DFT results

Mg2SiO4 [Fd-3m] | HSE06 hybrid DFT | computed minimum direct energy gap 7.04 eV [observed: Mg2SiO4 (forsterite, Pnma): band gap 8.7 eV (300 K, normal-incidence specular reflectance)]
SnGe9 [P-1] | HSE06 hybrid DFT | computed minimum direct energy gap 0.59 eV | computed E_gap with SO coupling 0.48 eV [observed: Ge0.9Sn0.1 (alloy, Fd-3m): smallest direct gap 0.53 eV (film, 59 nm, 82 K, photovoltage spectroscopy)]
ZrGeO3 [R-3] | r2SCAN meta-GGA | computed minimum direct energy gap 2.98 eV
PbS [P-6m2, #187] | rev-vdW-DF2 | computed minimum direct energy gap 0.56 eV [observed: PbS (rocksalt, Fm-3m): smallest direct gap 0.41 eV (300 K)]
Zn4B6O12S [I-43m] | HSE06 hybrid DFT | computed minimum direct energy gap 6.54 eV
W2TeSe3 [P-6m2] | HSE06 hybrid DFT | computed minimum direct energy gap 1.08 eV | computed E_gap with SO coupling 0.76 eV
β-Li3TaO4 [C2/c] | HSE06 hybrid DFT | computed minimum direct energy gap 6.31 eV [observed: smallest direct gap 4.85 eV (diffuse reflectance)]
Bi2GeO5 [Cmc21] | HSE06 hybrid DFT | computed minimum direct energy gap 3.86 eV | computed E_gap with SO coupling 3.48 eV [observed: Bi2GeO5 (orthorhombic, Cmc21): optical gap 3.35 eV (powder, nanostructure, from absorption edge near 370 nm, nanosheet microflowers, UV-vis diffuse reflectance)]